Calculated properties

We ran r2SCAN on an As_Ge center in BaGa₂GeMn (space group #10) (1 in 6) and found that its D(E) averaged from about 0.4 eV below to about 0.4 eV above E_F is 0.406 states/eV per atom.
We ran r2SCAN+D3(BJ) on BLiO₃Zn (space group #2) and found that its calculated largest eigenvalue gap in the neighborhood of the Fermi level is 4.281 eV and its calculated gap between the highest occupied and lowest unoccupied levels is 4.281 eV.
When hexagonal Cl₃CsV(11-20) surface (10.8 Å film) is calculated with HSE06 (remark: not the ground state), the nearest-neighbor distance averaged over all atoms is 2.683 angstrom, the film thickness (nucleus to nucleus) is 10.57 angstrom and the shortest interatomic distance d_min is 2.456 angstrom.
We ran r2SCAN on Au substituting for Pt (site 2 of 2) in V5Pt4Pd (space group P4/mmm) (25% Au) and found that its D(E) averaged from about 0.4 eV below to about 0.4 eV above E_F is 0.870 states/eV per atom.
We ran PBEsol on the (110) surface of Pb4CdS5 (space group I4) (12.9 Å film) and found that its CBM depth below vacuum is 3.21 eV.
When a neutral H interstitial in In3Al4As7 (space group Cm) (42-atom cell, from the pure elements) is calculated with HSE06 (remark: doubtful: it includes the strain energy of another functional's geometry), the defect formation energy is 1.93 eV.
We ran r2SCAN on In substituting for Ni in FePt2Ni (space group P4/mmm) (1 in 8) and found that its D(E) averaged from about 0.4 eV below to about 0.4 eV above E_F is 0.661 states/eV per atom, its spin polarization P close to the Fermi level is -61.81 % and its largest local magnetic moment (spin contribution) is 3.499 Bohr magnetons.
When a neutral Al_In center in AlHf₉In₂ (space group #123) (24-atom cell) is calculated with r2SCAN, the D(E) averaged from about 0.4 eV below to about 0.4 eV above E_F is 0.799 states/eV per atom.
When the (110) surface of V3Mo (space group Fm-3m) (4.2 Å film) is calculated with HSE06, the work function φ is 4.69 eV.
We ran HSE06+D3(BJ) on AsP₃ (space group #8) (remark: doubtful) and found that its calculated lowest direct bandgap is 0.659 eV.
When BaSn₅Te₆(010) surface (space group #12) (20.4 Å film) is calculated with rev-vdW-DF2, the E_vac − E_VBM is 4.82 eV.
When SnY₂Zn(001) surface (space group #11) (7.9 Å film) is calculated with r2SCAN+rVV10, the calculated band gap E_g is 0.00 eV.
We ran optB88-vdW on BaNiSi (space group P4/nmm) (remark: doubtful: it includes the strain energy of another functional's geometry) and found that its heat of formation is -0.49 eV per atom.
We ran r2SCAN+SOC on a neutral V_In center (next to 2 As and 2 P) in ordered InP₀.₄As₀.₄Sb₀.₂ (space group #8) (30-atom cell, from the pure elements) (remark: doubtful: it includes the strain energy of another functional's geometry) and found that its defect formation energy is 4.03 eV.
When a neutral Oᵢ center in PdSn₂ (space group #225) (24-atom cell) is calculated with HSE06, the D(E) averaged from about 0.4 eV below to about 0.4 eV above E_F is 0.313 states/eV per atom.
When the (11-20) surface of Pb3Se2Te (space group P-3m1) (8.8 Å film) is calculated with r2SCAN+rVV10, the CBM depth below vacuum is 3.61 eV.
When Ag₄CaP₂ (space group #136) is calculated with HSE06, the calculated band gap E_g is 0.00 eV.
When a K_Sr center in BiCsSr (space group #129) (1 in 8) is calculated with SOGGA11, the calculated gap between the highest occupied and lowest unoccupied levels is 0.000 eV.
We ran PET-OMat-S (machine-learned potential) on a Mo_Pd center in B2 InPd (1 in 16) and found that its substitution energy E_sub is 2.20 eV.
When TiGeO4 (space group C2/m) is calculated with HSE06, the V/N is 10.8 Å^3/atom.
We ran r2SCAN+rVV10 on Co (space group R-3m) and found that its D(E) averaged from about 0.4 eV below to about 0.4 eV above E_F is 0.920 states/eV per atom, its spin polarization P close to the Fermi level is -72.80 % and its largest local magnetic moment (spin contribution) is 2.010 Bohr magnetons. Experimentally, Co (P63/mmc) has an ordered moment of 1.71 μB (powder, for Co).
We ran SCAN+rVV10 on AlAuHf(11-20) surface (space group #194) (4.4 Å film) (remark: doubtful: it includes the strain energy of another functional's geometry) and found that its E_surf is 1.97 J/m^2.
We ran HSE06 on Ca₂IrSr (space group #63) and found that its D(E) averaged from about 0.2 eV below to about 0.2 eV above E_F is 0.467 states/eV per atom.
We ran PET-OMAD-S (machine-learned potential) on a Pb_Ga center in CuGaO₆Sn₂ (space group #146) (1 in 4) and found that its substitution energy E_sub is 2.44 eV.